Simulation summary

orthorhombic niobium molybdenum boride NbMoB₄ (Pmmm, No. 47) / MACE-MPA-0 (machine-learned potential) / formation energy from the elements: -0.5 eV atom⁻¹
tetragonal Br₂CsIPb (P4/mmm, No. 123), (100)-plane biaxial strain: +1.6% / PBE+D3 (remark: without LO-TO splitting) / highest-frequency Γ mode without LO–TO splitting: 82 cm^-1
monoclinic indium silver germanide In₂Ag₃Ge₂ (C2/m, No. 12) / PET-OMat-S (machine-learned potential) (remark: doubtful) / cell volume per atom: 20 A^3/atom
Ba2AlNbO6 (P4/mmm) / DFT-PBE (remark: doubtful) / average high-frequency dielectric constant: 5.263 / polarization-averaged long-wavelength refractive index: 2.294
MoNi (P4/mmm), +1.6% biaxial strain in the (001) plane / rSCAN / calculated bandgap: 0.0 eV
simple cubic antimony / LDA+SOC / cell volume per atom: 28 A^3/atom; vs observed: volume = 31.55 Å³/atom (diffraction)
monoclinic indium gallium aluminum selenide InGaAl₂Se₆ (Cm, No. 8) / DFT-HSE06 / calculated smallest valence-to-conduction band gap at the same k-point: 1.412 eV
orthorhombic tantalum molybdenum tin sulfide TaMoSn₂S₈ (Pmm2, No. 25) / r2SCAN+rVV10 / formation energy from the elements: -0.6 eV atom⁻¹